## scandium titanium nitride ScTiN in R-3m
DFT (PBEsol) results
heat of formation: -1.38 eV per atom

## calcium zinc nitride Ca2ZnN in Cmcm
r2SCAN+rVV10 results
maximum plasma frequency: 4.00 eV
ratio of the largest to the intermediate principal plasma frequency: 1.2

## PaNi5H in F-43m
r2SCAN meta-GGA results
net magnetization: 0.00 Bohr magnetons per atom

## BaPtF6 in R-3, temperature: 300
r2SCAN meta-GGA results
fractional four-phonon contribution to the inverse lifetime of heat-carrying phonons at 300 K from Boltzmann transport theory at the r2SCAN level: 15 %
Λ50 at 300 K (phonon BTE, r2SCAN): 11.3 nm

## rubidium cadmium arsenide RbCd4As3 in P4/mmm
r2SCAN meta-GGA results
ρ: 5.79 g cm⁻³
ΔE vs. competing phases: 9 meV/atom
cohesive energy: 2.05 eV per atom

## thallium chromium selenide TlCrSe2 in R-3m
r2SCAN meta-GGA results
largest atomic magnetic moment: 3.01 Bohr magnetons
magnetization: 0.37 T
magnitude of the spin polarisation P at the Fermi energy: 77 %
E(lowest non-FM order) − E(FM): 4 meV per magnetic atom

## cerium manganese nitride Ce2MnN3 in Immm
r2SCAN meta-GGA results
ρ: 7.60 g cm⁻³
ΔE vs. competing phases: -108 meV/atom
cohesive energy: 5.74 eV per atom
N(EF): 0.70 per eV per atom

## SrNbO2N in Ima2
r2SCAN meta-GGA results
heat of formation: -2.55 eV per atom

## PbCl2 in Fm-3m
r2SCAN, of the electrons alone results
Δn: 0.000
real part of the refractive index: 2.071
experiment: PbCl2 (Pnma): refractive index = 2.22 (at 589 nm)

## K3NaS3Cl2 in Pmn2_1
DD-r2SCANH results
bandgap difference (lowest direct − fundamental, DD-r2SCANH): 0.08 eV

## radium gold germanide Ra2Au3Ge5 in Ibam
PBEsol, quasi-harmonic to first order results
orientationally averaged linear TEC α at T = 300 K (GGA-PBEsol): 17.9 ppm/°C
mode-averaged Grüneisen parameter at 300 K calculated with the PBEsol functional: 2.09
PBEsol thermal pressure coefficient at 300 K: 3.72 MPa/K

## aluminum chromium nitride AlCr3N4 in Pm-3m
r2SCAN, averaged at 300 K results
direction-averaged hole mass: 0.96 mₑ

## Ba2GeSiO6 in Cm
HSE06 hybrid DFT results
theoretical Eg: 5.40 eV

## KCuH2 in R-3m
r2SCAN meta-GGA results
heat of formation: -0.03 eV per atom

## BaGa2SnSe6 in P1
r2SCAN meta-GGA results
ρ: 5.05 g cm⁻³
ΔE vs. competing phases: 27 meV/atom
cohesive energy: 3.61 eV per atom
experiment: BaGa2SnSe6 (trigonal, R3): density = 5.253 g/cm³ (153 K, calculated from X-ray cell)

## Be2B3P7O24 in P-4
r2SCAN+rVV10 results
remark: without LO-TO splitting
highest-frequency Γ mode without LO–TO splitting: 1342 cm-1

## La-Zn-Ga compound LaZnGa3 in I-4m2
r2SCAN meta-GGA results
ρ(300 K) for 8 nm × 8 nm wire from r2SCAN: 54.9 uOhm cm

## La-U-Ru compound La3URu3 in R3c
r2SCAN meta-GGA results
heat of formation: -0.30 eV per atom

## BaCl2·2H2O in P2_1/c
r2SCAN meta-GGA results
cell volume per atom: 14.5 A^3/atom
experiment: volume = 14.52 Å³/atom (diffraction)

## La-Y-Ga compound La2YGa2 in P4/mbm
r2SCAN meta-GGA results
net magnetization: 0.00 Bohr magnetons per atom

## vysotskite (PdS) in P42/m
r2SCAN meta-GGA results
cell volume per atom: 17.4 A^3/atom
experiment: volume = 17.07 Å³/atom (diffraction)

## P4O10 in R3c
r2SCAN meta-GGA results
static εr: 2.6

## ordered BiI0.5Br0.5 in C2/m
r2SCAN+rVV10 results
heat of formation: -0.42 eV per atom

## Li-Hg compound LiHg3 in P6_3/mmc
r2SCAN meta-GGA results
ρ(300 K) for 8 nm × 8 nm wire from r2SCAN: 34.1 uOhm cm

## potassium zinc scandium telluride KZnScTe3 in Cmmm
r2SCAN meta-GGA results
remark: without LO-TO splitting
highest-frequency Γ mode without LO–TO splitting: 239 cm-1

## RbAu3Se2 in P-3m1
r2SCAN+rVV10 results
static εr: 9.3

## Sr3Au2O4Cl2 in I4/mmm
optB86b-vdW results
ρ: 6.70 g cm⁻³
ΔE vs. competing phases: 120 meV/atom
N(EF): 0.10 per eV per atom

## Li-Mg-In compound Li2Mg2In in R-3m, wavelength: 300, thickness: 10
DFT (PBEsol) results
b* (yellowness/blueness): -3
CIELAB chroma C*ab: 5
fraction of incident solar radiation absorbed by a flat surface: 31 %
daylight transmittance at a film thickness of 10 nm: 11 %
width of the photon-energy interval showing hyperbolic behaviour: 0.00 eV
difference in reflectivity between polarization directions at a wavelength of 300 nm: 9 points

## AgTaOCl4 in C2/m
r2SCAN+rVV10 results
cell volume per atom: 22.3 A^3/atom

## cesium magnesium hydride CsMgH3 in P6_3/mmc
r2SCAN meta-GGA results
cell volume per atom: 18.4 A^3/atom

## yttrium scandium ruthenium telluride Y3Sc3RuTe2 in P-62m
r2SCAN meta-GGA results
heat of formation: -0.88 eV per atom

## Sb3O5F3 in P1
r2SCAN+D4 results
ρ: 5.11 g cm⁻³